GaSc3O in P6_3/mmc by HSE12s => calculated band gap 0.0 eV
Zr2TaS5Se in P3m1, on the lattice of TaMo2S5Se by PBEsol => calculated band gap 0.0 eV
MgCaRb2F6 in Fm-3m, at 1.5 GPa by M11-L => calculated band gap 7.8 eV
Sr2OS in R-3m, on the lattice of Ba2OS by PBEsol => calculated band gap 2.2 eV
Ca4Zn4SiGe3 in Imm2 by r2SCAN => calculated band gap 0.0 eV
ordered Cd0.25Zn0.75Te in P-4m2 by LDA+U => calculated band gap 1.0 eV
In2Ga4As5Sb in P3m1 by PBEsol => calculated band gap 0.0 eV
Sc3Zn2Ga in P-3m1, +1.6% biaxial strain in the (0001) plane, other dimensions held by HSEsol+SOC => calculated band gap 0.0 eV
Sc2SbAsO6 in R3m, +1.6% biaxial strain in the (10-10) plane by HSE06 => calculated band gap 5.1 eV
TaV2MoC4 in R3m by r2SCAN => calculated band gap 0.0 eV
Al5CoSc in P4/mmm by HSE06 => calculated band gap 0.0 eV
SiPtO4 in I4_1md by r²SCAN+rVV10 => calculated band gap 1.7 eV
WSTe in R3m, at 3 GPa by RS-DDH => calculated band gap 0.8 eV
ordered Ba0.5Sr0.5O2 in Cmmm, +1% biaxial strain in the (100) plane by RS-DDH => calculated band gap 5.5 eV
SnCdPb4S6 in P-3m1 by PBEsol => calculated band gap 0.2 eV
Ga2InP3 in Pmm2, on the lattice of InGa2As3 by HISS => calculated band gap 1.6 eV
BiScO3 in R-3 by PBEsol0 => calculated band gap 4.1 eV
AuBa2Sb in Fm-3m by HSE06 => calculated band gap 1.0 eV
Mg2PbSiP4 in I-4 by HISS => calculated band gap 2.0 eV
Sr2AgLiAs2 in P-4m2 by HSE06 => calculated band gap 0.8 eV
PtHgF6 in R-3 by TASK => calculated band gap 2.6 eV
SrTe in P6_3/mmc by HSE06 => calculated band gap 2.6 eV; vs experimental value: SrTe (Fm-3m): smallest direct gap 3.6 eV (optical spectroscopy)
Ge2MnSe4 in R-3m, at 1 GPa by r²SCAN+rVV10 => calculated band gap 0.0 eV
RhTiLiGe in F-43m by MS2 => calculated band gap 1.3 eV
Co3Si2 in R-3m by r²SCAN+rVV10 => calculated band gap 0.0 eV
PtMn2B2 in Cmmm by HSE06 => calculated band gap 0.0 eV
ordered In0.25Al0.75Sb in P-43m, at 2 GPa by HSE06 => calculated band gap 1.5 eV
NiLuF6 in R-3 by PBEsol+SOC => calculated band gap 0.0 eV
Ag2ScGaSSe3 in P1 by HSE06 => calculated band gap 2.5 eV
Cu2GeTe3 in Imm2, -1.5% uniaxial strain along [001] by HSE06 => calculated band gap 0.0 eV
GaSF in R3m, at 4 GPa by DD-RSH-CAM => calculated band gap 5.9 eV
chalcopyrite ZnGeAs2 in I-42d by HSE06 => calculated band gap 1.0 eV; vs experimental value: band gap 1.15 eV (chalcopyrite, 300 K)